Simulation summary

| formula | space group | case | functional | result | experiment |
|---|---|---|---|---|---|
| In7Te10 | R32 | under 1.5 GPa | HSE06 | calculated smallest direct gap 1.781 eV | - |
| Al6BAs7 | R3m | - | PET-OMat-S (machine-learned potential) | C44 36.83 GPa; VRH Poisson's ratio 0.259; H_V (empirical estimate) 6.196 GPa; longitudinal sound speed in the polycrystalline material 5.821 km s⁻¹; shear sound speed (polycrystalline) 3.322 km s⁻¹; θ_D from elastic constants 390.8 K | - |
| Pd2Co3Ni2 | R3m | -1% biaxial strain in the (11-20) plane | MACE-MPA-0 (machine-learned potential) | atomic volume 12.3 A^3/atom | - |
| NiMn6As2 | P-62m | - | HSE06 | calculated electronic band gap 0.00 eV | - |
| InGaB2As4 | P1 | - | r2SCAN | lattice parameter a 7.653 angstrom; b-axis lattice constant 7.654 angstrom; unit-cell edge length c 8.292 angstrom; density 5.479 g/cm3; mean nearest-neighbor separation 2.244 angstrom; shortest center-to-vertex distance in the In coordination polyhedron 2.526 angstrom | - |
| Fe2Zr2GeSb | I-42d | ferromagnetic (001) planes stacked antiferromagnetically | LDA | D(E) averaged from about 0.4 eV below to about 0.4 eV above E_F 1.550 states/eV per atom; max. atomic spin moment m_s 0.991 Bohr magnetons | - |
| SnIn3Ag8 | R3m | fixed Cu8In3Sn cell | optPBE-vdW | D(E) averaged from about 0.4 eV below to about 0.4 eV above E_F 0.253 states/eV per atom | - |
| Ca3LuNP2 | Immm | - | r2SCAN | atomic volume 21.7 A^3/atom | - |
| PbCaBa | Pnma | under biaxial strain of -0.5% in the (100) plane | HSE06 | calculated smallest direct gap 0.712 eV | - |
| ordered ZrS0.2Se1.8 | P3m1 | under 3 GPa | TASK | calculated smallest direct gap 1.365 eV | - |
| cubic antiperovskite Ca3GeO | - | under 3 GPa | PBEsol+D3(BJ) | atomic volume 18.8 A^3/atom | Ca3GeO (Pm-3m) at ambient pressure: volume 21.14 Å³/atom (diffraction) |
| CoMoB2 | Pnma | - | SevenNet-l3i5 (machine-learned potential) | compression modulus 303 GPa | - |
| Ag2B | P6_3/mmc | - | r2SCAN | C33 171.1 GPa; C44 53.29 GPa; VRH Poisson's ratio 0.374; longitudinal sound speed in the polycrystalline material 4.169 km s⁻¹; shear sound speed (polycrystalline) 1.871 km s⁻¹; θ_D from elastic constants 259.2 K | - |
| WC-type molybdenum monophosphide | - | under biaxial strain of +2% in the (11-20) plane | r2SCAN | strain perpendicular to the (11-20) plane -1.383 % | - |
| NiFeZr6 | I4/mmm | - | r2SCAN | D(E) averaged from about 0.2 eV below to about 0.2 eV above E_F 0.954 states/eV per atom; electron spin polarization in an energy window around E_F -12.94 %; max. atomic spin moment m_s 1.563 Bohr magnetons | - |
| Hf2MgN | R-3m | input structure in space group R-3m | PBEsol | atomic volume 16.8 A^3/atom | - |
| Cu3AgCo | R3m | - | PBEsol | formation energy per atom 0.17 eV per atom | - |
| Ni3ZnPtFe5 | P4mm | - | PET-OMat-S (machine-learned potential) | G_H 84.34 GPa; modulus of elasticity (Hill average) 213.5 GPa; C11 306.8 GPa; C12 31.00 GPa; C13 115.1 GPa; C33 232.8 GPa | - |
| C4H8Cl2N8Zn | P21/c | at 1.5 GPa | rVV10 | atomic volume 10.7 A^3/atom | C4H8Cl2N8Zn (P21/c) at ambient pressure: volume 12.12 Å³/atom (293 K, diffraction) |
| Co8Ru4W2MoNb | I4mm | under 5 GPa | PBEsol | D(E) averaged from about 0.4 eV below to about 0.4 eV above E_F 0.871 states/eV per atom | - |
| AlGa2In2Sb5 | C222_1 | under biaxial strain of +1% in the (001) plane | PBEsol | atomic volume 31.3 A^3/atom | - |
| FeRu2V5 | I4/mmm | +2% axial strain along [001] at fixed cross-section | r2SCAN | D(E) averaged from about 0.2 eV below to about 0.2 eV above E_F 0.750 states/eV per atom; strain energy 6.891 meV atom⁻¹; uniaxial stress (tension positive) 8.694 GPa | - |
| GaCu2Mn | Fm-3m | Fm-3m starting geometry | r2SCAN | compression modulus 130 GPa | - |
| C12H16Cl2CuN4O2 | P-1 | - | r2SCAN+D3(BJ) | formation energy per atom -0.24 eV per atom | - |